DFT results

1. orthorhombic TaNbC$_2$ [#74]: SevenNet-0 (machine-learned potential) transverse elastic wave velocity in the polycrystal 3.497 km s⁻¹, Debye temperature from elastic wave velocities 518.2 K
2. monoclinic SnGe$_2$S$_3$ [#12]: MACE-MPA-0 (machine-learned potential) volume per atom 21.9 Å³ per atom
3. orthorhombic Al$_2$AsSb [#31], -3% uniaxial strain along [010]: PBE+D3(BJ) average electron effective mass 0.33 m_0
4. chalcopyrite AgGaSe$_2$: DFT (PBE) volume per atom 25.7 Å³ per atom; vs lab value: volume 24.42 Å³/atom (diffraction)